First-principles data

1. lutetium orthovanadate in P2/c: WC calculated direct band gap 1.942 eV; vs experimental value: LuVO4 (I41/amd): band gap 3.76 eV (optical absorption)
2. CaCoP2Pd in F222: BEEF-vdW cell volume per atom 15.7 Å3/atom
3. ordered Hf0.5Zr0.5Mo in Fm-3m, in the HfTaMo2 lattice: DFT (r2SCAN) (remark: doubtful: the average over energy may be far from the value at the Fermi level itself, and can even change the other way) average DOS within approximately ±0.2 eV of the Fermi level 1.517 states/eV per atom
4. HfSiZn2 in P4/mmm: r2SCAN+D3(BJ)-ATM formation enthalpy -0.34 eV/atom
5. ordered GaSe0.5S0.5 in P3m1, [1-100] axis strained uniaxially by +1%: DFT (LDA) E_strain 0.629 meV atom⁻¹, uniaxial stress σ (positive in tension) 0.968 GPa
6. ZrRuRhGa in F-43m: hybrid DFT (HSE06) frequency of the lowest Γ-point optical mode (negative values denote imaginary frequencies) 183.7 cm-1
7. CdI2-type silicon disulfide, [11-20] axis strained uniaxially by -1%: BEEF-vdW E_strain 1.172 meV atom⁻¹, uniaxial stress σ (positive in tension) -1.836 GPa
8. AlN in Fm-3m: HSE12 (remark: doubtful: it includes the strain energy of another functional's geometry) energy difference ΔE with respect to the wurtzite phase 145.6 meV atom⁻¹